| Compound | Symmetry | System | Functional | Volume [Å³ per atom] | experimental value |
|---|---|---|---|---|---|
| HfV2Rh9 | P-3m1 | +0.8% biaxial strain in the (0001) plane | GGA-PBEsol | 13.9 | - |
| beta-AuSe | - | - | r²SCAN+D3(BJ) | 23.5 | volume = 23.02 Å³/atom (diffraction) |
| Rb3ClIBr | Imm2 | - | GGA-PBEsol | 41.2 | - |
| SrPbP | P4/nmm | - | GGA-PBEsol | 29.1 | - |